DFT results

Compound & Space group & Functional & Average volume per atom [Å^3/atom] & measured \\
\hline
orthorhombic AlGaScHf & #74 & GGA-PBE & 18.9 & - \\
trigonal Ta$_2$HfC$_3$ & #164 & MACE-MPA-0 (machine-learned potential) & 11.5 & - \\
tetragonal Bi$_2$YO$_4$Br & #123 & r2SCAN meta-GGA & 17.4 & volume 17.10 Å³/atom (diffraction) \\
monoclinic AlGa$_2$BN$_2$As$_2$ & #6 & GGA-PBEsol & 14.6 & - \\
wurtzite InSb & - & GGA-PBE & 36.5 & InSb (F-43m): volume 33.85 Å³/atom (diffraction) \\
FeSc2S4 & Fd-3m & GGA-PBE & 20.6 & volume 20.82 Å³/atom (diffraction) \\
monoclinic MoHfN$_2$O$_2$ & #12 & r2SCAN meta-GGA & 13.8 & - \\
monoclinic Au$_2$PdPt$_{12}$ & #12 & EAM (force field) & 15.3 & - \\
orthorhombic NbTiSi$_4$ & #38 & GGA-PBEsol & 14.3 & - \\
Ti2Cu12AlNi & Fmm2 & GGA-PBEsol & 12.0 & - \\
rhombohedral CrWN$_2$ & #146 & GGA-PBEsol & 9.0 & - \\
monoclinic Al$_2$Ga$_2$NAs$_2$P & #8 & MACE-MPA-0 (machine-learned potential) & 19.2 & - \\
BaSrTiSnO6 & I-4 & r2SCAN meta-GGA & 13.0 & - \\
α-MgH2 & P42/mnm & PET-OMat-S (machine-learned potential) & 10.2 & volume 10.27 Å³/atom (diffraction) \\
trigonal Ti$_2$YSi$_2$ & #164 & PET-OMat-S (machine-learned potential) & 20.9 & - \\
rhombohedral GaInSSe & #160 & PBE+D3 & 25.8 & - \\
hexagonal InPtLa & #189 & r2SCAN meta-GGA & 24.0 & - \\
rhombohedral SnCdO$_3$ & - & SevenNet-0 (machine-learned potential) & 13.6 & - \\
demicheleite-(I) (BiSI) & - & PBE+D3(BJ) & 29.8 & volume 29.62 Å³/atom (diffraction) \\
Al4P3As & Cm & r2SCAN meta-GGA & 21.0 & - \\
CaSeO3 & Pnma & GGA-PBE & 15.0 & - \\
trigonal Cd$_3$SeTe$_2$ & #156 & Stillinger-Weber (force field) & 31.8 & - \\
NiCdSb4 & P21/c & PET-OMat-S (machine-learned potential) & 24.8 & - \\
tetragonal Ca$_4$OF$_6$ & #137 & SevenNet-0 (machine-learned potential) & 14.9 & - \\